{"compound": "Ba2RuNbO6", "space_group": "#123", "system": "(110) plane strained biaxially by +3%", "method": "LDA (VWN)", "net spin moment [μB/atom]": 0.05}
{"compound": "K2MgCrF6", "space_group": "I4/mmm", "system": "at 10 GPa", "method": "DFT-r2SCAN", "net spin moment [μB/atom]": 0.40}
{"compound": "GdPtHgMg", "space_group": "#216", "method": "DFT-PBEsol", "net spin moment [μB/atom]": 1.79}
{"compound": "NiCoN2Cl2", "space_group": "Amm2", "method": "DFT (LDA)", "remark": "not the ground state", "net spin moment [μB/atom]": 0.08}
{"compound": "PtFe", "space_group": "#221", "system": "with the lattice vectors of NiFe", "method": "MS2", "net spin moment [μB/atom]": 1.22, "experimental value": "unstrained PtFe (P4/mmm): saturation moment per atom 1.7 μB (magnetization)"}
{"compound": "NiFe2", "space_group": "#225", "method": "DFT-PBEsol", "net spin moment [μB/atom]": 2.16}
{"compound": "HfVO4", "space_group": "#115", "system": "at a pressure of 20 GPa", "method": "DFT-HSE06", "net spin moment [μB/atom]": 0.17}
{"compound": "MnRu2Co", "space_group": "#44", "method": "optB88-vdW", "net spin moment [μB/atom]": 1.09}
{"compound": "TiRuO4", "space_group": "#65", "system": "(100) plane strained biaxially by +3%, remaining dimensions unchanged", "method": "DFT-PBE", "net spin moment [μB/atom]": 0.26}
{"compound": "CuFe5Se6", "space_group": "#164", "system": "uniaxial ε_[11-20] = -3%, ε_⊥ = 0", "method": "DFT-PBEsol", "net spin moment [μB/atom]": 0.33}
{"compound": "InVCSn", "space_group": "P3m1", "method": "DFT-PBEsol", "net spin moment [μB/atom]": 0.15}
{"compound": "MnRuSn4", "space_group": "#97", "method": "DFT-PBEsol", "net spin moment [μB/atom]": 0.49}
{"compound": "AlInMnNi", "space_group": "#123", "system": "(001) plane strained biaxially by +1%", "method": "DFT-PBEsol", "net spin moment [μB/atom]": 0.60}
{"compound": "MoZrTaSe6", "system": "sheet", "method": "WC", "net spin moment [μB/atom]": 0.09}
{"compound": "Ni3Fe", "space_group": "C2/m", "method": "WC", "net spin moment [μB/atom]": 1.11, "experimental value": "Fe0.25Ni0.75 (Pm-3m): saturation moment per atom 1.22 μB (single crystal, 300 K, atomically ordered, volume magnetization)"}
{"compound": "cubic PbVO3", "space_group": "#221", "method": "DFT-PBEsol", "remark": "doubtful", "net spin moment [μB/atom]": 0.07}
{"compound": "Heusler Co2MnSb", "space_group": "Fm-3m", "method": "DFT-PBE", "net spin moment [μB/atom]": 1.49}
{"compound": "CoRhAs", "space_group": "P-62m", "system": "at 4 GPa", "method": "DFT-PBEsol", "net spin moment [μB/atom]": 0.37}
{"compound": "NiCoC2O6", "space_group": "R-3", "method": "DFT (LDA)", "net spin moment [μB/atom]": 0.50}
{"compound": "Mn2SbPSe6", "system": "sheet", "method": "DFT-PBEsol", "remark": "not the ground state", "net spin moment [μB/atom]": 0.80}
{"compound": "V2Ni2O3F9", "space_group": "#5", "method": "DFT-r2SCAN", "net spin moment [μB/atom]": 0.31}
{"compound": "SrFeCO2", "space_group": "P4/mmm", "method": "DFT-PBE", "net spin moment [μB/atom]": 0.34}
{"compound": "Mn6FeNi7", "space_group": "#123", "system": "(001) plane strained biaxially by -4.5%", "method": "DFT-PBE", "net spin moment [μB/atom]": 2.13}
{"compound": "Mo3Fe3AlGe", "space_group": "#6", "system": "(010) plane strained biaxially by +1.6%", "method": "SCAN", "net spin moment [μB/atom]": 0.88}
{"compound": "LiNbO3-type InFeO3", "system": "(11-20) plane strained biaxially by -1%", "method": "DFT-PBEsol", "remark": "not the ground state", "net spin moment [μB/atom]": 0.59}
{"compound": "La2RuAlO6", "space_group": "I4/m", "system": "+0.5% biaxial strain in the (001) plane", "method": "DFT-PBE", "net spin moment [μB/atom]": 0.10}
{"compound": "MnPbO4", "space_group": "#65", "method": "LDA+U", "net spin moment [μB/atom]": 0.51}
{"compound": "Sr2Fe2O5", "space_group": "#123", "method": "DFT-PBE", "net spin moment [μB/atom]": 0.82}
{"compound": "VWS2Se2", "space_group": "#156", "method": "r2SCAN+rVV10", "net spin moment [μB/atom]": 0.16}
{"compound": "VPb3", "space_group": "#223", "method": "PW91", "net spin moment [μB/atom]": 0.84}
{"compound": "MgMn6Sn6", "space_group": "P6/mmm", "system": "spins ferromagnetic", "method": "DFT-PBEsol", "net spin moment [μB/atom]": 1.09}
{"compound": "CoNi2TeO6", "space_group": "#146", "method": "DFT-PBE", "net spin moment [μB/atom]": 0.30}